Simulation summary

Task: estimate the HSE06@PBE result for Ge3P4 (P31c).
Answer: theoretical smallest direct gap 0.579 eV

Q: What does vdW-DF-cx give for Fe6PtNi (P4/mmm)?
A: The volume is 12.0 Å³ per atom.

Q: What does DFT (r2SCAN) give for trigonal NiFe2 (P-3m1, #164)?
A: The volume is 11.5 Å³ per atom.

Task: estimate the DFT-PBE result for orthorhombic CrNBr (Cmmm, #65) (pressurized to 6 GPa).
Answer: lattice constant a 6.235 Å, lattice constant b 9.112 Å, lattice constant c 3.045 Å, density 5.603 g/cm³, mean distance to the nearest neighbour 2.084 Å and mean distance from the Cr site to its first shell of neighbours 1.936 Å

Q: What does rev-vdW-DF2 give for trigonal B2NP (P-3m1, #164)?
A: The lowest optical phonon at the zone centre (negative if imaginary) is -650.9 cm⁻¹.

Task: estimate the HSE06@PBE result for wurtzite GaN (P63mc, #186) (+2% [1-100] uniaxial strain, lateral dimensions fixed).
Answer: theoretical smallest direct gap 2.742 eV
In the lab, unstrained GaN (hexagonal, P63mc) shows a band gap of 3.5 eV (0 K).

Task: estimate the optB86b-vdW+U result for trigonal MnLi2N2 (P-3m1, #164) (+1.5% [1-100] uniaxial strain, lateral dimensions fixed).
Answer: magnetic moment 0.60 μB per atom

Task: estimate the DFT-PBE result for trigonal InBN2 (P3m1, #156).
Answer: lowest optical phonon at the zone centre (negative if imaginary) 137.3 cm⁻¹

Task: estimate the DFT-PBE result for tetragonal Cu2CaSi2 (I4/mmm, #139) (pressurized to 6 GPa).
Answer: density of states within about 0.2 eV of the Fermi level 0.291 states/eV per atom

Task: estimate the hybrid DFT (HSE06) result for an atomically thin sheet of MoO3.
Answer: electron affinity 6.40 eV

Task: estimate the DFT-PBEsol result for tetragonal Cu2MgGeTe4 (I-4, #82).
Answer: volume 27.9 Å³ per atom

Q: What does PBE+D3(BJ) give for Be2PI (P3m1) (on the lattice of Be2AsI)?
A: The static dielectric constant is 9.0.

Q: What does B3LYP give for cubic ZrSiO4 (F-43m, #216)?
A: The theoretical smallest direct gap is 6.648 eV.

Task: estimate the r2SCAN+rVV10 result for L12 Ni3Al (using the MnNi3 cell parameters).
Answer: density of states within about 0.2 eV of the Fermi level 0.568 states/eV per atom, spin polarisation near the Fermi level -62.21 % and largest spin moment on one atom 0.325 μB
In the lab, unstrained Ni3Al (cubic Cu3Au type (L1_2), Pm-3m) shows an ordered moment of 0.075 μB (for Ni, magnetisation).

Q: What does PET-OMat-S (machine-learned potential) give for orthorhombic MnRb2Te2 (Ibam, #72) (-0.75% biaxial strain parallel to (001))?
A: The energy relative to the unstrained cell is 0.459 meV/atom and the mean in-plane stress, positive in tension is -0.247 GPa.

Q: What does MACE-MPA-0 (machine-learned potential) give for hexagonal SnPt2Li (P63/mmc, #194)?
A: The volume is 18.2 Å³ per atom.

Task: estimate the DFT-PBEsol result for tetragonal AgRb2SbI6 (P4/mmm, #123).
Answer: theoretical band gap 0.00 eV

Task: estimate the DFT (r2SCAN) result for CrB-type ZrCu.
Answer: density of states within about 0.2 eV of the Fermi level 0.893 states/eV per atom, mean Fermi velocity 2.486 10⁵ m/s and energy relative to the Cm structure 9.55 meV/atom

Task: estimate the DFT-PBE result for Li2TaNbO6 (R3).
Answer: theoretical band gap 3.51 eV

Task: estimate the DFT (LDA) result for monoclinic Zn5Hg3S8 (Pm, #6) (+3% [010] uniaxial strain).
Answer: longest distance from Hg to its first shell of neighbours 2.519 Å and mean transverse strain -0.999 %

Task: estimate the PBE+U result for monoclinic CrCa2OF6 (Cc, #9).
Answer: magnetic moment 0.20 μB per atom

Task: estimate the DFT-PBE result for monoclinic Co2PtSnO4 (C2/m, #12) (+1.6% biaxial strain parallel to (001)).
Answer: theoretical band gap 0.00 eV

Task: estimate the DFT-PBE result for orthorhombic Ga2TaScAs2 (F222, #22) (remark: doubtful: it includes the strain energy of another functional's geometry).
Answer: formation energy -0.38 eV per atom

Q: What does DFT-PBEsol give for trigonal NbTa2P3 (P3m1, #156)?
A: The theoretical band gap is 0.00 eV.